Q: What does PBEsol give for BaZn2Sn2 in P4/nmm (+2% biaxial strain in the (001) plane)?
A: The lattice constant a is 4.828 Å, the lattice constant c is 10.90 Å, the density is 6.605 g/cm³, the mean distance to the nearest neighbour is 2.888 Å, the shortest distance from Zn to its first shell of neighbours is 2.649 Å and the longest distance from Zn to its first shell of neighbours is 2.812 Å.
When unstrained BaZn2Sn2 (P4/nmm) is measured, a = 4.746, c = 11.33 Å (powder X-ray diffraction). When unstrained BaZn2Sn2 (CaBe2Ge2 type, P4/nmm) is measured, the density is 6.63 g/cm³ (measured density).

Q: What does PBE give for HfZrO4 in C2/m (-0.5% biaxial strain in the (010) plane)?
A: The lattice constant a is 11.90 Å, the lattice constant b is 3.622 Å, the lattice constant c is 6.214 Å, the density is 8.406 g/cm³, the mean distance to the nearest neighbour is 2.196 Å and the shortest distance from Hf to its first shell of neighbours is 2.194 Å.

Task: estimate the PBEsol result for orthorhombic Li3SbO4 in Pmn21, #31 (at 3 GPa).
Answer: lattice constant a 6.391 Å, lattice constant b 5.509 Å, lattice constant c 4.964 Å, density 3.926 g/cm³, mean distance to the nearest neighbour 1.903 Å and mean distance from the Sb site to its 4 nearest neighbours 1.895 Å

Q: What does rev-vdW-DF2 give for orthorhombic Mo3SnTe8 in Pmm2, #25?
A: The lattice constant a is 3.512 Å, the lattice constant b is 15.24 Å, the lattice constant c is 6.089 Å, the density is 7.271 g/cm³, the mean distance to the nearest neighbour is 2.780 Å and the shortest distance from Mo to its first shell of neighbours is 2.726 Å.

Q: What does PBEsol give for HfZr2CN2 in P3m1 (+2.4% uniaxial strain along [0001])?
A: The lattice constant a is 3.218 Å, the lattice constant c is 8.101 Å, the density is 9.164 g/cm³, the mean distance to the nearest neighbour is 2.282 Å, the shortest distance from C to its first shell of neighbours is 2.267 Å and the longest distance from C to its first shell of neighbours is 2.311 Å.

Q: What does PBE give for Be2YN2Cl in P-6m2 (+1.6% biaxial strain in the (0001) plane)?
A: The lattice constant a is 3.174 Å, the lattice constant c is 8.418 Å, the density is 3.853 g/cm³, the mean distance to the nearest neighbour is 2.034 Å, the shortest distance from Y to its first shell of neighbours is 2.389 Å and the longest distance from Y to its first shell of neighbours is 2.389 Å.

Task: estimate the PBE+D3(BJ) result for Sn2Pt2S7Se in P3m1.
Answer: lattice constant a 3.634 Å, lattice constant c 21.37 Å, density 6.326 g/cm³ and mean distance to the nearest neighbour 2.498 Å

Q: What does PBEsol give for monoclinic Ag3Zn3InSn in Pm, #6?
A: The lattice constant a is 3.184 Å, the lattice constant b is 8.327 Å, the lattice constant c is 5.512 Å, the density is 8.558 g/cm³, the mean distance to the nearest neighbour is 2.746 Å and the β of the conventional cell is 90.02 °.